Simulation summary

With r²SCAN, we obtain for AlMn3C in Pm-3m, No. 221 a volume of 12.4 Å³ per atom.
With r²SCAN, we obtain for TcMg3N4 in Pmn21, No. 31 a volume of 12.7 Å³ per atom.
With r²SCAN, we obtain for TaHfB4 in P6/mmm, No. 191 a density of 11.78 g/cm³, an energy above competing phases of 21 meV/atom, a cohesive energy of 7.40 eV/atom and a states at Fermi level of 0.20 per eV per atom.
With r2SCAN with independent particles and HSE06's gap, at long wavelengths, we obtain for WAg2O4 in Pnnm, No. 58 (gap: HSE06, wavelength: 589, thickness: 500) a long-wave refractive index by independent particles of 2.18 and a long-wave birefringence by independent particles of 0.087.
With Ziman's formula (on r2SCAN's electron-phonon coupling, with PBEsol's spin-orbit correction), we obtain for HfSc2Se4 in Cmmm, No. 65 a rise of the phonon-limited resistivity with temperature at 300 K in r2SCAN, with any correction for spin-orbit coupling of 0.349 % per K.
Calculations on trirutile-type MoLi2F6 in P42/mnm, No. 136 with r²SCAN yield a volume of 11.1 Å³ per atom. In the lab, MoLi2F6 (P42/mnm) shows a volume of 11.21 Å³/atom (diffraction).
Calculations on Tl2S3 in Cc, No. 9 (temperature: 300) with Boltzmann equation in r2SCAN yield a mean width of the phonons, as a share of their frequency, at 300 K by the Boltzmann equation in r2SCAN of 15.60 %.
Calculations on ZnSr3ON2 in P4/mmm, No. 123 with r²SCAN yield a density of 4.79 g/cm³ and an energy above competing phases of 10 meV/atom.
Calculations on a (10-11)-oriented Al2CaGe2 surface in P-3m1, No. 164 with r2SCAN+rVV10 yield a surface energy of 0.78 J/m².
Calculations on Aurivillius-phase W2Bi2O9 in Pbcn, No. 60 with r2SCAN+rVV10 yield a magnetic moment of 0.00 μB per atom.
With r²SCAN, we obtain for Sr3GeO5 in I4cm, No. 108 a largest acousto-optic figure of merit for longitudinal sound of 0.77 10⁻¹⁵ s³/kg, a largest Brillouin figure n⁷p²/ρv of 37.9 10⁻⁹ m² s/kg, a change of the mean refractive index with pressure of 3.26 10⁻³ per GPa and a largest stress-optic coefficient of 3.29 per TPa.
With r2SCAN+U, we obtain for V2Au3O8 in P-1, No. 2 a formation energy of -1.21 eV per atom.
With r²SCAN, we obtain for double perovskite WMgLaNaO6 in C2/m, No. 12 a volume of 12.0 Å³ per atom. As measured, it has a volume of 12.05 Å³/atom (diffraction).
With DD-RSH-CAM, we obtain for VLi3S4 in I-42m, No. 121 a calculated excess of the least direct gap over the band gap by DD-RSH-CAM of 0.09 eV.
Calculations on FeMnNiO4 in Imma, No. 74 with r²SCAN yield a volume of 10.2 Å³ per atom.
With DD-RSH-CAM with spin-orbit coupling, we obtain for Mg4Se3S in R3m a calculated excess of the least direct gap over the band gap by DD-RSH-CAM of 0.00 eV.
Calculations on In2Sr4N in I41/amd, No. 141 with r²SCAN yield a formation energy of -0.65 eV per atom.
With HSE, we obtain for Al3AgAs2Te2 in P-4m2, No. 115 an electronic permittivity of 7.72, a lowest optical vibration at Γ of 36 cm⁻¹ and a highest vibration at Γ, with the longitudinal shift of 383 cm⁻¹.
With G0W0@r2SCAN, with spin-orbit coupling where it matters, averaged at 300 K, over all directions, we obtain for Al2MgGeN4 in I-42m, No. 121 a mean hole mass by G0W0 of 1.78 mₑ.
With r²SCAN, we obtain for Lu3Te4 in Cmmm, No. 65 a density of 7.93 g/cm³, an energy above competing phases of -15 meV/atom, a cohesive energy of 4.65 eV/atom and a states at Fermi level of 0.27 per eV per atom.
Calculations on AlIn3N4 in Cm, No. 8 with HSE yield a formation energy of -0.26 eV per atom.
Calculations on PaSb2 in P4/nmm, No. 129 with r2SCAN+rVV10 yield a volume of 27.0 Å³ per atom.
With HSE, we obtain for GaSm3O6 in Cmc21, No. 36 a formation energy of -3.21 eV per atom.
Calculations on ilmenite NiTiO3 in R-3 with r2SCAN+U yield a shear modulus of 92 GPa and a Young's modulus of 240 GPa.
Calculations on K3TbP2O8 in P21/m, No. 11 with Boltzmann equation in the hybrid HSE06 yield a share of the lattice thermal conductivity that is tunnelling between modes at 300 K by the Boltzmann equation in HSE06 of 30.96 %, a ratio of the best direction's lattice thermal conductivity to the worst's at 300 K by the Boltzmann equation in HSE06 of 1.60, a lattice thermal conductivity in its worst direction at 300 K by the Boltzmann equation in HSE06 of 0.82 W/(m K), a mean width of the phonons, as a share of their frequency, at 300 K by the Boltzmann equation in HSE06 of 4.41 % and a mean lattice thermal conductivity in HSE06 at 300 K of 1.09 W/(m K).
With r2SCAN+rVV10, we obtain for a (321)-oriented AuSr2Sb surface in Fm-3m, No. 225 a surface energy of 0.74 J/m².
With r²SCAN, we obtain for the (02-21) surface of LiSc3Rh4 in R-3m a work function of 3.55 eV.
Calculations on AgPS3 in C2/m, No. 12 with HSE yield a calculated band gap of 2.34 eV.
With HSE, we obtain for MgHgTe2 in I-42d a calculated band gap of 1.56 eV.
With Boltzmann equation in r2SCAN, we obtain for cubic In2Ge2O7 a share of the lattice thermal conductivity that is tunnelling between modes at 300 K by the Boltzmann equation in r2SCAN of 35.67 %, a ratio of the best direction's lattice thermal conductivity to the worst's at 300 K by the Boltzmann equation in r2SCAN of 1.00, a lattice thermal conductivity in its worst direction at 300 K by the Boltzmann equation in r2SCAN of 2.54 W/(m K), a mean width of the phonons, as a share of their frequency, at 300 K by the Boltzmann equation in r2SCAN of 5.60 % and a mean lattice thermal conductivity at 300 K by the Boltzmann equation in r2SCAN of 2.54 W/(m K).
With r2SCAN, from the optical spectrum, we obtain for HfSBr in R3m, No. 160 (wavelength: 633, thickness: 10) a plasma energy of the free electrons of 2.70 eV.
Calculations on InSnBr3 in R3c with HSE yield a formation energy of -0.78 eV per atom.